formula; space group; system; method; remark; calculated lowest direct bandgap [eV]; measured
ordered Hf0.25Ti0.75O2; Cm; +2.4% (010) biaxial strain; PBEsol; -; 3.001; -
BaAl2ZrO6; P2_1/m; -; PBE; -; 2.587; -
In3Ga2AlSb6; C2; -; HSEsol; -; 0.594; -
ordered Ga0.75Al0.25N; P3m1; -; LDA; -; 2.491; Ga0.75Al0.25N (alloy, P63mc): band gap = 3.95 eV (film, 106 nm, 300 K, spectroscopic ellipsometry)
MnZnO3; R32; -3% biaxial strain in the (0001) plane; LDA; -; 1.012; -
ScGaN2; P3m1; +3.6% shear strain between [11-20] and [0001]; LDA; -; 2.365; -
ordered SnSe0.5Te0.5; Amm2; +3% (001) biaxial strain; LDA; doubtful; 0.469; -
CaGeF4; P4/nmm; -; LDA; -; 4.077; -
ordered Cd0.5Zn0.5SiS3; R3; +3.38% [11-20]/[1-100] shear strain; HSE06@PBE; -; 2.383; -
YScInN3; I4mm; +1% (100) biaxial strain; WC; -; 0.557; -
K2AuAs; Cmcm; -1% (001) biaxial strain; PBE; -; 0.977; -
Zn2InGaO5; P6_3/mmc; -; r2SCAN; -; 1.784; band gap = 3.23 eV (powder, optical gap)